Relaxed structures from a DFT study of Cd on Ge's site in GeSe2 (I-42d)

They can include metastable forms and reference structures, such as a clean host or a free molecule. Learned potentials proposed many of the starting structures, and made any amorphous part.

A periodic cell (CdGe15Se32, charge -1, net moment 1 μB), relaxed in DD-RSH-CAM:
48
Lattice="-11.5864 0 0 0 -11.5864 0 -5.7932 -5.7932 9.6418" pbc="T T T"
Cd -0.066 -11.522 0.06
Se -4.391 -10.129 1.228
Se -7.214 -7.264 1.161
Se -1.372 -7.232 1.242
Se -4.365 -4.358 1.15
Se -10.195 -4.335 1.199
Se -1.657 -1.79 1.208
Se -7.194 -1.431 1.222
Se -9.987 -9.986 1.328
Ge -5.797 -8.665 2.428
Ge -11.447 -8.643 2.432
Ge -5.741 -2.877 2.367
Ge -11.695 -3.015 2.463
Se -10.2 -13.084 3.497
Se -4.112 -13.129 3.498
Se -12.971 -10.079 3.566
Se -4.308 -7.264 3.599
Se -7.175 -4.246 3.632
Se -7.209 -10.029 3.72
Se -10.169 -7.152 3.753
Se -12.988 -4.48 3.783
Ge -8.727 -14.434 4.766
Ge -14.459 -8.724 4.783
Ge -8.68 -8.578 4.875
Ge -14.44 -3.016 4.9
Se -7.291 -12.944 5.903
Se -4.31 -10.216 5.931
Se -10.157 -4.326 5.885
Se -13.039 -13.072 6.041
Se -10.107 -10.074 6.04
Se -13.048 -7.28 5.976
Se -7.278 -7.167 6.121
Se -4.332 -4.384 6.106
Ge -14.482 -11.61 7.202
Ge -8.682 -11.538 7.199
Ge -8.701 -5.615 7.236
Ge -14.522 -5.941 7.274
Se -13.073 -16.01 8.397
Se -7.435 -15.717 8.396
Se -15.916 -13.03 8.419
Se -10.069 -12.994 8.438
Se -13.057 -10.18 8.428
Se -7.161 -10.162 8.377
Se -15.842 -7.4 8.434
Se -10.137 -7.129 8.39
Ge -11.593 -17.353 9.627
Ge -17.364 -11.615 9.634
Ge -11.588 -11.604 9.607

A periodic cell (CdGe15Se32), relaxed in HSE06:
48
Lattice="-11.5864 0 0 0 -11.5864 0 -5.7932 -5.7932 9.6418" pbc="T T T"
Se -4.367 -10.134 1.116
Se -7.198 -7.238 1.09
Se -4.37 -4.358 1.104
Se -7.211 -1.464 1.11
Se -1.463 -7.121 1.182
Se -10.12 -4.438 1.16
Se -10.09 -9.703 1.345
Se -1.567 -1.983 1.293
Cd -11.779 -11.525 1.567
Ge -5.772 -8.65 2.318
Ge -5.8 -2.933 2.32
Ge -11.52 -8.327 2.508
Ge -11.639 -3.229 2.499
Se -4.363 -13.103 3.533
Se -7.208 -10.063 3.526
Se -4.333 -7.201 3.517
Se -7.255 -4.376 3.508
Se -10.235 -13.281 3.669
Se -12.893 -9.844 3.748
Se -10.157 -7 3.888
Se -12.975 -4.566 3.91
Ge -8.716 -8.669 4.721
Ge -2.856 -2.913 4.728
Ge -3.039 -8.643 4.844
Ge -8.573 -2.937 4.827
Se -13.071 -12.964 5.897
Se -7.166 -12.999 5.927
Se -10.088 -10.198 5.887
Se -4.425 -10.185 5.939
Se -4.405 -4.185 5.938
Se -7.183 -7.411 5.96
Se -13.34 -7.296 6.287
Se -9.85 -4.305 6.283
Ge -14.525 -11.588 7.142
Ge -8.648 -11.602 7.121
Ge -8.447 -5.922 7.249
Ge -14.735 -5.66 7.253
Se -10.121 -13.011 8.327
Se -13.059 -10.169 8.345
Se -7.227 -10.166 8.322
Se -6.59 -16.484 8.415
Se -13.105 -15.951 8.414
Se -15.944 -13.028 8.359
Se -10.036 -7.22 8.449
Se -16.571 -6.657 8.453
Ge -11.579 -11.585 9.519
Ge -5.792 -11.583 9.557
Ge -11.587 -5.793 9.552

A periodic cell (CdGe15Se32), relaxed in DD-RSH-CAM:
48
Lattice="-11.5864 0 0 0 -11.5864 0 -5.7932 -5.7932 9.6418" pbc="T T T"
Se -4.37 -10.134 1.117
Se -7.197 -7.237 1.088
Se -4.373 -4.36 1.104
Se -7.209 -1.465 1.109
Se -1.46 -7.119 1.185
Se -10.122 -4.443 1.163
Se -10.087 -9.696 1.343
Se -1.571 -1.993 1.292
Cd -11.785 -11.524 1.57
Ge -5.773 -8.648 2.316
Ge -5.799 -2.933 2.318
Ge -11.514 -8.324 2.507
Ge -11.641 -3.232 2.497
Se -4.36 -13.107 3.531
Se -7.206 -10.057 3.528
Se -4.334 -7.204 3.517
Se -7.253 -4.372 3.507
Se -10.238 -13.288 3.67
Se -12.888 -9.838 3.748
Se -10.157 -7.002 3.895
Se -12.973 -4.564 3.913
Ge -8.715 -8.667 4.724
Ge -2.857 -2.915 4.728
Ge -3.039 -8.644 4.841
Ge -8.572 -2.938 4.826
Se -13.074 -12.968 5.898
Se -7.17 -12.997 5.926
Se -10.086 -10.195 5.887
Se -4.424 -10.187 5.933
Se -4.406 -4.186 5.938
Se -7.184 -7.413 5.964
Se -13.346 -7.298 6.288
Se -9.847 -4.305 6.282
Ge -14.525 -11.588 7.139
Ge -8.647 -11.599 7.121
Ge -8.447 -5.922 7.248
Ge -14.734 -5.657 7.25
Se -10.119 -13.007 8.326
Se -13.062 -10.173 8.347
Se -7.225 -10.169 8.323
Se -6.591 -16.488 8.416
Se -13.104 -15.954 8.414
Se -15.943 -13.025 8.355
Se -10.035 -7.216 8.451
Se -16.571 -6.648 8.451
Ge -11.579 -11.586 9.519
Ge -5.791 -11.585 9.557
Ge -11.586 -5.793 9.553
